| Formula | Symmetry | System | Method | Remark | Result | experimental value |
|---|---|---|---|---|---|---|
| TaRuCoGa | P-42m | - | MACE-MPA-0 (machine-learned potential) | - | transverse speed of sound in a polycrystal 2.762 km/s; elastic Debye temperature 382.6 K | - |
| PtCu3 | Pmm2 | [010] axis strained uniaxially by -3% | DFT-HSE06 | - | calculated band gap 0.0 eV | unstrained PtCu3 (disordered fcc (A1), Fm-3m): band gap = 0 eV (metallic, no gap) |
| In3Al2P5 | R3m | (11-20)-plane biaxial strain: -1% | DFT-HSE06 | - | calculated smallest direct gap 2.095 eV | In3Al2P5 (alloy, P63mc): band gap = 2.23 eV (nanostructure, 300 K, photoluminescence) |
| C7H7ClO4 | P-1 | - | PET-MAD-S 1.6+D3(BJ) (machine-learned potential) | without LO-TO splitting | top optical phonon 3606 cm-1 | - |
| kesterite Cu2ZnSnSe4 | I-4 | +2.25% biaxial strain in the (110) plane | DFT-r2SCAN | - | volume 24 Å³/atom | unstrained Cu2ZnSnSe4 (I-42m): volume = 22.93 Å³/atom (diffraction) |
| MgPbMo2O8 | I-4 | - | revTPSS | - | hole mass (harmonic mean over directions) 1.852 m_e | - |
| Hf5SSe9 | P3m1 | - | DFT (LDA) | doubtful: it includes the strain energy of another functional's geometry | energy of formation -1.4 eV/atom | - |
| Ta2WB6 | R-3m | [11-20] axis strained uniaxially by +1% | WC | - | density of states within about 0.2 eV of the Fermi level 0.373 states/eV per atom | - |
| Nb4Cd3 | I4/mmm | - | DFT-PBEsol | - | volume 19 Å³/atom | - |
| Ni12AlSi3 | P4/mmm | - | MACE-MPA-0 (machine-learned potential) | - | elastic constant C44 129.5 GPa; Poisson's ratio (Hill average) 0.297; longitudinal speed of sound in a polycrystal 6.369 km/s; transverse speed of sound in a polycrystal 3.422 km/s; elastic Debye temperature 513.1 K | - |
| SnGeSi2O8 | Pm | at the lattice parameters of TiGeSi2O8 | DFT-PBEsol | - | hole mass (harmonic mean over directions) 1.338 m_e | - |
| TaPd6Al | P4/mmm | - | DFT-r2SCAN | - | energy of formation -0.6 eV/atom | - |
| CsKCdPb | Ama2 | - | DFT-HSE06 | - | volume 45 Å³/atom | - |
| AgAlSTe | I212121 | - | DFT (LDA) | - | calculated smallest direct gap 0.986 eV | - |
| LiVPtZn | F-43m | - | PET-OMat-S (machine-learned potential) | - | bulk modulus 155 GPa | - |
| CsLuCl2Br2 | R3m | under 0.5 GPa | r2SCAN+rVV10 | - | hole mass (harmonic mean over directions) 2.213 m_e | - |
| Ti3In | I4/mmm | - | RPA@r2SCAN | - | energy of formation -0.2 eV/atom | - |
| YWN3 | P21/m | - | DFT-PBEsol | - | elastic Debye temperature 330.8 K | - |
| GaB4As3PSb | P1 | under 12 GPa | DFT-r2SCAN | doubtful | mean electron mass 0.30 m_e | - |
| Ca4SbBr5 | C2/m | under uniaxial strain of +3% in the [010] direction, other dimensions fixed | HISS | - | calculated smallest direct gap 2.682 eV | - |
| vacancy-ordered double perovskite Rb2PtCl6 | - | ε_biax = +1% in the (001) plane, all other strains zero | DFT-PBEsol | doubtful | hole mass (harmonic mean over directions) 2.636 m_e | - |
| Si2CN4 | Aea2 | - | HSEsol | - | calculated band gap 5.7 eV | - |
| KNaCdSnS4 | I-4 | applied [100]–[001] shear of +2.25% | DFT-r2SCAN | - | mean electron mass 0.32 m_e | - |
| Cr5Co3 | Cmmm | - | DFT (LDA) | - | calculated band gap 0.0 eV | - |
| HfCr2In | P4/mmm | - | r2SCAN+SOC | not the ground state; doubtful | density of states within about 0.2 eV of the Fermi level 0.527 states/eV per atom | - |
| MoO3 | P6/mmm | - | MACE-MPA-0 (machine-learned potential) | without LO-TO splitting | top optical phonon 706 cm-1 | MoO3 (α, orthorhombic, Pnma): highest zone-centre phonon = 995 cm⁻¹ (powder, Raman-active modes only, Raman scattering) |
| Ca2TaSnO6 | R3 | - | DFT-HSE06 | - | calculated band gap 0.0 eV | - |
| LaAlC | Cmcm | - | DFT (LDA) | - | calculated band gap 0.0 eV | - |
| Cu3In2Sn | Amm2 | - | DFT-PBEsol | - | density of states within about 0.2 eV of the Fermi level 0.357 states/eV per atom | - |
| C5FeO5 | C2/c | - | CAM-B3LYP | - | calculated band gap 8.0 eV | - |
| Sr2RuZnO6 | I4/m | - | HISS | - | shear modulus (Hill average) 67.60 GPa; Young's modulus (Hill average) 177.3 GPa; elastic constant C11 253.2 GPa; elastic constant C12 87.27 GPa; elastic constant C13 127.4 GPa; elastic constant C33 223.5 GPa | - |
| Co3Zn2Sn | P-3m1 | - | DFT-r2SCAN | - | density of states within about 0.2 eV of the Fermi level 0.408 states/eV per atom | - |